First-principles data

1. Ta2Mo2CN in P-3m1: HSE06 hybrid DFT atomic volume 12.9 Å3/atom
2. ordered Mg0.25Hg0.75S0.25Se0.5Te0.25 in Cm, -2.4% biaxial strain in the (100) plane: r2SCAN meta-GGA atomic volume 28.4 Å3/atom
3. stannite Cu2ZnGeSe4 in I-42m: PET-OMat-S (machine-learned potential) atomic volume 22.5 Å3/atom [measured: volume 21.73 Å³/atom (diffraction)]
4. InGaS2 in R3m: rVV10 atomic volume 24.7 Å3/atom
5. gamma-titanium monoaluminide: r2SCAN meta-GGA atomic volume 16.1 Å3/atom
6. PdInSn in F-43m: rev-vdW-DF2 atomic volume 22.4 Å3/atom
7. K2AuBr3Cl in Amm2: PET-MAD-S 1.6 (machine-learned potential) atomic volume 32.8 Å3/atom
8. CSi3Ge4 in R3m: PET-MAD-S 1.6 (machine-learned potential) atomic volume 19.1 Å3/atom